DFT results

[DFT (r2SCAN)] FeMg11GdSi11O36 (space group Pm, no. 6): cell volume per atom = 8 Å^3/atom
[DFT (r2SCAN)] Mo3Hf2N6(10-12) surface (space group P6_3/mcm, no. 193): surface energy γ = 1.4 J m-2
[DFT (r2SCAN)] SnBeP2(211) surface (space group I-42d, no. 122) (remark: may be polar): surface energy γ = 1.1 J m-2
[r²SCAN+rVV10] CsY2CuTe2Se2 (space group P3m1): bulk modulus K = 44 GPa
[DFT (r2SCAN)] ordered Ge0.75Si0.25O2 (space group I-42m, no. 121): bulk modulus K = 66 GPa
[DFT (r2SCAN)] NaSiBO4 (space group Pca2_1, no. 29): bulk modulus K = 87 GPa
[DFT (r2SCAN)] LaK3F6 (space group P2_1/c, no. 14): density ρ = 3.11 g/cm3, E_hull (compound itself excluded from the hull) = 64 meV per atom, cohesive energy of the solid = 4.70 eV/atom
[DFT (r2SCAN)] Ni2B (space group Cmce, no. 64): cell volume per atom = 9 Å^3/atom; vs observed: Ni2B (I4/mcm): volume = 8.82 Å³/atom (diffraction)
[DFT (r2SCAN)] CoMnNb(121) surface (space group Imma, no. 74): surface energy γ = 2.4 J m-2
[r²SCAN+rVV10] Al3AsTe3 (space group C222_1, no. 20): density ρ = 4.45 g/cm3, E_hull (compound itself excluded from the hull) = 13 meV per atom, cohesive energy of the solid = 3.64 eV/atom
[DFT (r2SCAN)] Sc6VO12 (space group R-3): E_f = -3.4 eV/atom
[DFT (r2SCAN)] Pd3Fe5 (space group C2/m, no. 12): density ρ = 9.33 g/cm3, E_hull (compound itself excluded from the hull) = 42 meV per atom, cohesive energy of the solid = 4.51 eV/atom, DOS at E_F = 0.59 per eV per atom
[DFT (r2SCAN)] HfNb2C3 (space group Immm): E_f = -0.8 eV/atom
[hybrid DFT (HSE06)] NbSrF6 (space group R-3m, no. 166): computed min. direct gap = 2.37 eV
[DFT (r2SCAN)] Sc2Si2O7(101) surface (space group P4_32_12, no. 96): ionisation energy = 7.3 eV
[DFT (r2SCAN)] Al2Ti4C3(0001) surface (space group P-3m1, no. 164): surface energy γ = 1.0 J m-2
[r²SCAN+rVV10] Pt2MoP7F24 (space group R3m), (01-12) surface: surface energy γ = 0.1 J m-2
[r²SCAN+rVV10 with independent particles and HSE06's gap, at 589 nm] AlCuF6 (space group R-3, no. 148), gap: HSE06, wavelength: 589, thickness: 500: real part of the refractive index at 589 nm (provided the direct gap exceeds the photon energy) = 1.72, birefringence at 589 nm (if below the direct band gap) = 0.027
[DFT (r2SCAN)] Zr6CO (space group R32, no. 155): E_f = -1.0 eV/atom
[hybrid DFT (HSE06)] AlAc3O6 (space group Cmc2_1, no. 36): computed electronic band gap = 5.2 eV
[a hydrogen-like model (on r²SCAN+rVV10's band mass)] ordered GaSb0.75As0.25 (space group P-43m, no. 215), hafnium on the gallium site (Hf_Ga) (remark: a hydrogen-like estimate): HSE06 energy separation between the deepest defect level and the nearest band edge = 0.01 eV, Hf donor level below the conduction band minimum (HSE06) = 0.01 eV
[a hybrid's calculation of manganese's light (HSE06 ΔSCF on r²SCAN+U's structure, scaled to measurement)] scheelite-type ZnCaF4: E_em(Mn²⁺) = 2.23 eV
[DFT (r2SCAN)] Zr2RhTe6 (space group P-3m1, no. 164), neutral zirconium vacancy (V_Zr): total magnetic moment change ΔM upon vacancy formation = 0.00 Bohr magnetons
[DFT (r2SCAN)] Ni4ScAs2 (space group R-3m, no. 166): bulk modulus K = 152 GPa